Calculated properties

compound & space group & system & theory & remark & result & experimental value \\
\hline
Zr3NiGe2Si2 & Pmm2, no. 25 & at 5 gigapascals & GGA-PBEsol & - & average volume per atom 16 Å³/atom & - \\
TiRuP2O8 & Amm2, no. 38 & - & PBEsol+DMFT & - & largest long-lived d-shell local moment in the paramagnetic state 0.243 μ_B; max. d-shell μ_inst 1.678 μ_B; quasiparticle mass enhancement 1.172 & - \\
magnesium cadmium zinc telluride (Mg2CdZnTe4) & Cm, no. 8 & -0.5% uniaxial strain parallel to [001] & GLLB-SC & - & hole effective mass m_h* harmonically averaged over directions 0.425 m_0 & - \\
palladium selenide (Pd3Se4) & C2/m, no. 12 & -0.5% uniaxial strain parallel to [100] & GGA-PBEsol & - & average volume per atom 19 Å³/atom & - \\
RuRh2In3 & I4/mmm & +2.25% biaxial strain in the (001) plane & TM & - & DOS near E_F (about ±0.4 eV) 0.364 states/eV per atom & - \\
PaAsTe & P4/nmm, no. 129 & - & SevenNet-l3i5 (machine-learned potential) & - & C44 31.30 GPa; Hill-averaged Poisson ratio 0.319; longitudinal sound velocity v_l (polycrystalline) 3.402 km/s; shear sound speed (polycrystalline) 1.753 km/s; Θ_D (elastic) 198.2 K & - \\
LiZr3C2 & P63/mmc & - & PET-OMat-S (machine-learned potential) & - & Hill shear modulus 32.28 GPa; Hill-averaged Young's modulus 82.88 GPa; C11 213.8 GPa; C12 57.28 GPa; C13 22.92 GPa; C33 59.89 GPa & - \\
Cr-Co compound Cr3Co & Pm-3n, no. 223 & +1.6% uniaxial strain parallel to [001] & r²SCAN & - & DOS near E_F (about ±0.2 eV) 0.814 states/eV per atom; spin polarization near E_F 9.24 %; maximum local spin moment 1.487 μ_B & - \\
V-Al compound V4Al3 & I4/mmm, no. 139 & - & WC & - & DOS near E_F (about ±0.2 eV) 0.618 states/eV per atom & - \\
1T-vanadium(IV) sulfide & - & (10-10)-plane biaxial strain: -1.5%, cell clamped out of plane & SCAN+rVV10 & - & DOS near E_F (about ±0.2 eV) 0.690 states/eV per atom; average Fermi velocity 3.331 10⁵ m/s & - \\
CuVO3 & Im-3 & +1.6% biaxial strain in the (111) plane & r²SCAN & - & DOS near E_F (about ±0.4 eV) 0.515 states/eV per atom; E_strained − E_unstrained 5.145 meV/atom; average in-plane normal stress (+ tensile, − compressive) 5.685 GPa & - \\
CsRbAgBi & Ama2 & - & GGA-PBEsol & - & shear sound speed (polycrystalline) 1.014 km/s; Θ_D (elastic) 98.62 K & - \\
anticotunnite dilithium oxide & - & (100) in-plane biaxial strain of +1.5% & GLLB-SC & - & electron band mass 0.81 m_0 & - \\
Mn-Co-Pd compound Mn4Co3Pd & P4/mmm, no. 123 & - & LDA & doubtful: it relaxed to a cell whose proportions differ from the given one's by over 8% & C13 184.0 GPa; C33 309.0 GPa; C44 127.9 GPa; maximum local spin moment 2.939 μ_B; magneto-crystalline anisotropy energy per atom (positive values indicate an easy axis) 0.017 meV/atom; volumetric magnetocrystalline anisotropy K_mc (positive for easy axis, negative for easy plane) 0.239 MJ/m³ & - \\
Ru-Ag-Cu-Ni compound Ru6Ag6CuNi3 & Fmm2, no. 42 & - & GGA-PBEsol & - & average volume per atom 14 Å³/atom & - \\
Bi2Te3 & Fdd2 & +1% biaxial strain in the (100) plane & GFN1-xTB (tight binding) & doubtful: it relaxed to a cell whose proportions differ from the given one's by over 8% & average volume per atom 29 Å³/atom & unstrained Bi2Te3 (R-3m): volume 33.95 Å³/atom (diffraction) \\